Simulation summary

At the rSCAN level, PbFCl-type praseodymium oxide chloride(100) (slab thickness = 4.0 Å) shows a total magnetic moment per atom of 0.67 μB/atom.
According to SCAN, a neutral Pb antisite on the Se site in Pb$_{2}$SSe [P4/nmm] (cell size N$_{atoms}$ = 32) has a largest local spin magnetic moment μ$_{spin}$ of 0.000 Bohr magnetons.
According to DFT-PBEsol, L12 Fe$_{3}$Ni(111) [Pm$\bar{3}$m] (slab thickness = 6.0 Å) has an average distance from each atom to its closest neighbor of 2.477 Å, a z$_{max}$ − z$_{min}$ of the slab's atomic positions of 4.135 Å and a minimum nearest-neighbour distance of 2.469 Å.
According to DFT-PBEsol, LaSbTe(100) [P4/nmm] (slab thickness = 8.8 Å) (remark: doubtful: it includes the strain energy of another functional's geometry) has a surface energy σ of 0.79 J m⁻².
According to DFT (LDA), a Zn dopant on a Tl site in O$_{2}$SbTl [P4mm] ((001) biaxial strain ε$_{∥}$ = -2.25% (ordered-cell indexing), 12.5% Zn) has a net spin magnetisation per cell of 1 Bohr magnetons and a largest local spin magnetic moment μ$_{spin}$ of 0.059 Bohr magnetons.
At the DFT (LDA) level, C$_{2}$HfZr(110) [P4/mmm] (slab thickness = 9.4 Å) shows a work function of 4.29 eV.
At the DFT-PBE level, InNi$_{4}$Sb(11$\bar{2}$0) [P$\bar{6}$m2] (slab thickness = 4.3 Å) shows a work function of 4.45 eV.
According to DFT-PBE, IrO$_{8}$Ru$_{2}$W [P2/m] has a mean Ru–neighbor distance (6 nearest neighbors) of 2.014 Å and a mean Ir–neighbor distance (6 nearest neighbors) of 1.994 Å.
According to DFT-PBEsol, LaYRu6B4 [P6/mmm] (remark: doubtful: it includes the strain energy of another functional's geometry) has a ΔH$_{f}$ of -0.44 eV per atom.
At the DFT-PBE level, AlGaIn2N6Sc2 [#8] shows a m$_{e}$* of 0.21 mₑ.
According to DFT-PBEsol, Mo3Ru6Co [P3m1] (remark: doubtful) has a near-Fermi-level density of states (DOS, window half-width ≈ 0.4 eV) of 0.999 states/eV per atom.
At the DFT-PBEsol level, a (110) film of GaAlN2 (about 10 Å thick ({100} on the underlying cubic axes)) shows an EA of 3.73 eV.
At the PET-OMat-S (machine-learned potential) level, PdRuSi$_{4}$ [R$\bar{3}$m] shows a VRH shear modulus G of 17.35 GPa, a VRH-averaged elastic modulus E of 50.08 GPa, an elastic tensor component C$_{11}$ of 168.0 GPa, an elastic tensor component C$_{12}$ of 136.3 GPa, an elastic tensor component C$_{13}$ of 132.6 GPa and an elastic tensor component C$_{33}$ of 179.1 GPa.
According to DFT-PBEsol, the (001) surface of Ag2CO3 [P21/m] (4.9 Å film) has an average distance from each atom to its closest neighbor of 1.547 Å, a z$_{max}$ − z$_{min}$ of the slab's atomic positions of 3.524 Å and a minimum nearest-neighbour distance of 1.270 Å.
According to DFT-r2SCAN, a neutral Cd vacancy in MgCdZn2S4 [P3m1] (under +1.5% of biaxial strain in the (0001) plane, 32-atom cell, from the pure elements) (remark: doubtful: it includes the strain energy of another functional's geometry) has a defect formation enthalpy ΔH$_{f}$ of 4.24 eV.
According to MACE-MPA-0 (machine-learned potential), CoFe$_{2}$Ni(100) [I$\bar{4}$m2] (slab thickness = 6.9 Å) has a surface energy σ of 2.37 J m⁻².
At the rVV10 level, a sheet of FeMnP$_{2}$Te$_{6}$ [R3] (2-layer slab) shows an average distance from each atom to its closest neighbor of 2.538 Å, a thickness between the outermost atoms of 9.347 Å and an average layer-to-layer distance of 6.326 Å.
According to DFT-PBEsol, Cd3HgS4 [Cm] has a V/N of 25.0 Å³ per atom.
At the PBE+D3(BJ) level, a neutral Sc interstitial in ScSb3Se4Te2 [Cm] (30-atom cell, from the pure elements) shows a defect formation enthalpy ΔH$_{f}$ of -0.79 eV.
At the optB88-vdW level, Mo$_{3}$Nb$_{2}$(100) [C2/m] (slab thickness = 13.0 Å) shows a work function of 4.33 eV.
At the DFT-PBEsol level, the (11-20) surface of TiCuAl3 [P3m1] (6.2 Å film) shows an average distance from each atom to its closest neighbor of 2.538 Å, a z$_{max}$ − z$_{min}$ of the slab's atomic positions of 4.509 Å and a minimum nearest-neighbour distance of 2.371 Å.
At the MEAM (force field) level, FeNi [C2/m] shows a V/N of 11.5 Å³ per atom. Experiment gives FeNi (P4/mmm) a volume of 11.49 Å³/atom (diffraction).
According to DFT-r2SCAN, neutral interstitial S in Cd$_{5}$STe$_{4}$ [Cm] (cell size N$_{atoms}$ = 30) has a maximum host-atom displacement of 1.054 Å.
According to DFT-r2SCAN, HgMg$_{4}$Te$_{5}$(100) [I$\bar{4}$] (slab thickness = 10.2 Å) has an average distance from each atom to its closest neighbor of 2.753 Å, a z$_{max}$ − z$_{min}$ of the slab's atomic positions of 9.286 Å and a minimum nearest-neighbour distance of 2.723 Å.
At the DFT-PBE level, Au$_{3}$Ti(100) [I4/mmm] (slab thickness = 4.3 Å) shows an average distance from each atom to its closest neighbor of 2.737 Å, a z$_{max}$ − z$_{min}$ of the slab's atomic positions of 2.875 Å and a minimum nearest-neighbour distance of 2.730 Å.
According to DFT-PBE, copper gallium ditelluride(11$\bar{2}$0) [R$\bar{3}$m] (slab thickness = 4.0 Å) has an ionization potential (IP) of 5.17 eV.
According to PET-MAD-S 1.6 (machine-learned potential), cubic boron monoarsenide(110) [F$\bar{4}$3m] (slab thickness = 10.2 Å) has a surface energy σ of 1.61 J m⁻².
At the DFT-PBE level, the (001) surface of KFeSe2 [C2/c] (7.8 Å film) (remark: not the ground state) shows a surface energy σ of 0.41 J m⁻².
According to rev-vdW-DF2, GeSb$_{2}$Se$_{2}$Te$_{2}$ [R3m] has a V/N of 28.5 Å³ per atom.
According to rSCAN, Hf substituting for Sn in Heusler LiAg2Sn [Fm-3m] (1 in 8) (remark: doubtful: it includes the strain energy of another functional's geometry) has an energy of substitution of 1.72 eV.
According to RPBE, a neutral Pt antisite on the Al site (11-fold site) in Al$_{3}$Pt$_{2}$ [P$\bar{3}$m1] (biaxially strained by -0.8% in the (0001) plane, supercell of 45 atoms, aluminum-rich) (remark: doubtful: it includes the strain energy of another functional's geometry) has a defect formation enthalpy ΔH$_{f}$ of 3.99 eV.
At the SCAN level, HfO$_{8}$Zr$_{3}$ [Pmm2] shows a calculated largest gap near E$_{F}$ of 4.664 eV and a calculated HOMO-LUMO energy gap ΔE$_{HL}$ of 4.664 eV.